First-principles data

SnCuLi2 [#216]
functional: LDA
cell volume per atom: 14.5 Å^3/atom
experiment: volume = 15.49 Å³/atom (diffraction)

mercury(II) sulfide [#194]
functional: PET-OMAD-S (machine-learned potential)
cell volume per atom: 20.8 Å^3/atom
experiment: HgS (F-43m): volume = 25.05 Å³/atom (diffraction)

kotulskite (palladium monotelluride), uniaxial strain ε = -2.4% along [0001]
functional: r2SCAN
cell volume per atom: 21.5 Å^3/atom
experiment: unstrained PdTe (P63/mmc): volume = 21.17 Å³/atom (diffraction)

Heusler ScPd2Sn [Fm-3m]
functional: PET-OMAD-S (machine-learned potential)
cell volume per atom: 17.1 Å^3/atom
experiment: volume = 17.19 Å³/atom (diffraction)